Calculated properties

InGa3BSb5 (R3m, #160) / HSE06 (remark: doubtful: it includes the strain energy of another functional's geometry) / energy of formation: 0.01 eV per atom
In2CoSn (F-43m, #216) / RPA@PBEsol (remark: doubtful: it includes the strain energy of another functional's geometry) / energy of formation: 0.43 eV per atom
BaSrTaNbO6 (F-43m) / MACE-MPA-0 (machine-learned potential) / energy of formation: -2.96 eV per atom
silver indium diselenide (AgInSe2) (Imma, #74) / PET-MAD-S 1.6 (machine-learned potential) / energy of formation: -0.42 eV per atom [experimental value: AgInSe2 (I-42d): formation enthalpy = -241.8 kJ/mol, or -0.6265 eV/atom]
V5MoFe4 (P4/mmm, #123) / rVV10 / energy of formation: -0.12 eV per atom
Cs2Se5 (C2/m, #12) / r2SCAN / energy of formation: -0.72 eV per atom
C2H8ClNOSn (P-1, #2) / rVV10 / energy of formation: -0.21 eV per atom
C32H34N2O2S2 (P-1, #2) / r2SCAN+rVV10 / energy of formation: -0.14 eV per atom
HfNbSiGe (P2_1/m, #11) / PBEsol / energy of formation: -0.65 eV per atom
fluorite titania / MACE-MPA-0 (machine-learned potential) / energy of formation: -2.93 eV per atom [experimental value: TiO2 (tetragonal): formation enthalpy = -945.4 kJ/mol (298 K)]
AgRhSi2 (P2_1/m, #11) / vdW-DF-cx (remark: doubtful: it includes the strain energy of another functional's geometry) / energy of formation: -0.23 eV per atom
C10H8Br2Cl2N2Pt (P-1) / rVV10 / energy of formation: -0.18 eV per atom
Ru3Ge (Pm-3m, #221) / PBEsol / energy of formation: 0.23 eV per atom
K2SrZn2Se3S (P1, #1), ordering with P1 symmetry, 44% of pairs unlike / r2SCAN / energy of formation: -1.40 eV per atom
tantalum mononitride (TaN) (P6_3mc, #186) / PET-MAD-S 1.6 (machine-learned potential) / energy of formation: -0.93 eV per atom [experimental value: TaN (phase not stated): formation enthalpy = -252 kJ/mol (298 K)]
Ti2Si3C5 (I-4m2, #119) / MACE-MPA-0 (machine-learned potential) / energy of formation: -0.15 eV per atom
CaRh3Ga2 (P6/mmm) / PBEsol / energy of formation: -0.63 eV per atom
AgAu4AlSn2 (Pmm2, #25) / PBEsol / energy of formation: -0.08 eV per atom
Ca2RhO4 (I4/mmm, #139) / PBEsol / energy of formation: -2.07 eV per atom
MoB (I41/amd) / r2SCAN / energy of formation: -0.53 eV per atom [experimental value: formation enthalpy = -104 kJ/mol (at 298 K)]
Y4STe5 (C2/m) / MACE-MPA-0 (machine-learned potential) / energy of formation: -1.47 eV per atom
NiFe (P42/mmc), started as P42/mmc / PBEsol / energy of formation: -0.04 eV per atom
NbSn2 (P6_422, #181) / TM (remark: doubtful: it includes the strain energy of another functional's geometry) / energy of formation: -0.33 eV per atom
Ag2SrO2 (P-3m1, #164) / BLYP / energy of formation: -1.26 eV per atom
Mn6Fe3Co2Ni (Cm, #8), ordering with Cm symmetry, 33% of pairs unlike / MACE-MPA-0 (machine-learned potential) / energy of formation: 0.03 eV per atom
copper(II) oxide (CuO) (Cmce, #64), optimized starting from the Cmc2_1 phase / SevenNet-0 (machine-learned potential) (remark: doubtful: it includes the strain energy of another functional's geometry) / energy of formation: -0.48 eV per atom [experimental value: CuO (tenorite, C2/c): formation enthalpy = -157.3 kJ/mol, or -0.8152 eV/atom (298 K)]
ScIr2Cd (Fm-3m, #225) / HSE06 / energy of formation: -0.53 eV per atom
NaSbTe2 (Amm2, #38), ordering with P1 symmetry, 50% of pairs unlike / LDA (remark: doubtful: it includes the strain energy of another functional's geometry) / energy of formation: -0.44 eV per atom
ZrSn3S6Te2 (P3m1, #156) / r2SCAN+D3(BJ) / energy of formation: -0.71 eV per atom
ordered MgSe0.25S0.25Te0.5 (P1, #1) / PET-MAD-S 1.6 (machine-learned potential) / energy of formation: -1.29 eV per atom
La4Ni3PdO10 (P-1, #2) / PBEsol (remark: doubtful) / energy of formation: -2.23 eV per atom
chromium monosulfide (CrS) (P6_3/mmc, #194) / r2SCAN (remark: not the ground state; doubtful) / energy of formation: -0.85 eV per atom [experimental value: CrS (phase not stated): formation enthalpy = -155.7 kJ/mol (298 K)]